Calculated properties

At the HSEsol level, In$_{15}$Ag$_{16}$SbSe$_{16}$S$_{16}$ (C2, #5) shows a calculated bandgap energy of 1.10 eV. At the r²SCAN+U level, GdWO4Cl (C2/m) shows a calculated bandgap energy of 3.75 eV. At the r²SCAN0 level, Sn$_8$CdSr$_7$F$_{48}$ (Fm$\bar{3}$m, #225) shows a calculated bandgap energy of 9.15 eV. At the r²SCAN+rVV10 level, InZnFe$_6$N$_2$ (C2/m, #12) shows a calculated bandgap energy of 0.00 eV. At the r²SCAN+rVV10 level, Cd2SiS4 (I-42m) shows a calculated bandgap energy of 2.65 eV. At the DFT (r2SCAN) level, Zr2TlN (P63/mmc) shows a calculated bandgap energy of 0.00 eV. At the hybrid DFT (HSE06) level, Ba3ZnO4 (Pnma) shows a calculated bandgap energy of 3.79 eV. According to hybrid DFT (HSE06), MgV4O10 (P-1) has a calculated bandgap energy of 2.55 eV. At the hybrid DFT (HSE06) level, Sn$_{16}$MgCu$_{12}$Ca$_3$O$_{48}$ (Fmm2, #42) shows a calculated bandgap energy of 3.16 eV. According to HSE06+D3, Sb4As2S3 (P-3m1) has a calculated bandgap energy of 0.47 eV. At the G0W0 with spin-orbit coupling level, Ca6GaN5 (P63/mcm) shows a calculated bandgap energy of 1.74 eV. According to DD-RSH-CAM, Al$_2$Si$_4$O$_{12}$ (P$\bar{1}$, #2) has a calculated bandgap energy of 9.62 eV. At the r²SCAN+rVV10 level, Ga$_6$Ir$_7$Sc$_4$ (Im$\bar{3}$m, #229) shows a calculated bandgap energy of 0.00 eV. In experiments on BaCu2SnS4 (P3121), the band gap is 1.88 eV (UV-vis diffuse reflectance). According to hybrid DFT (HSE06), CBTS (P3$_1$21, #152) has a calculated bandgap energy of 1.77 eV. According to G0W0 with spin-orbit coupling, AuAg$_3$S$_2$ (R$\bar{3}$m, #166) has a calculated bandgap energy of 3.00 eV. In the lab, ZnSnO3 (R-3) shows a band gap of 3.7 eV (powder, optical absorption). At the DFT (r2SCAN) level, ilmenite-type zinc metastannate (R$\bar{3}$, #148) shows a calculated bandgap energy of 2.19 eV. According to DD-r²SCANH with spin-orbit coupling, In$_2$Mg$_3$S$_6$ (C2, #5) has a calculated bandgap energy of 2.46 eV. Experiment gives Al2O3 (R-3c) a band gap of 8.7 eV (hR10, ceramic, >99% purity). According to DFT (r2SCAN), α-Al2O3 (R-3c) has a calculated bandgap energy of 7.13 eV. As measured, La2O2(SO4) (C2/c) has a band gap of 5.3 eV (monoclinic). At the hybrid DFT (HSE06) level, lanthanum oxysulfate (C2/c, #15) shows a calculated bandgap energy of 6.88 eV. According to DFT (r2SCAN), Cd$_2$Si$_2$AsP$_3$ (C2, #5) has a calculated bandgap energy of 1.53 eV. At the DD-r²SCANH with spin-orbit coupling level, Rb3ScV2O8 (P-3m1) shows a calculated bandgap energy of 6.19 eV. At the hybrid DFT (HSE06) level, CdHg$_4$TeSe$_4$ (I$\bar{4}$, #82) (remark: without spin-orbit coupling) shows a calculated bandgap energy of 0.12 eV. According to r²SCANh, WTi$_{15}$O$_{32}$ (P$\bar{4}$m2, #115) has a calculated bandgap energy of 0.00 eV. At the r²SCAN+rVV10 level, Bi$_2$Tl$_2$CsBr$_9$ (P$\bar{3}$m1, #164) shows a calculated bandgap energy of 2.71 eV.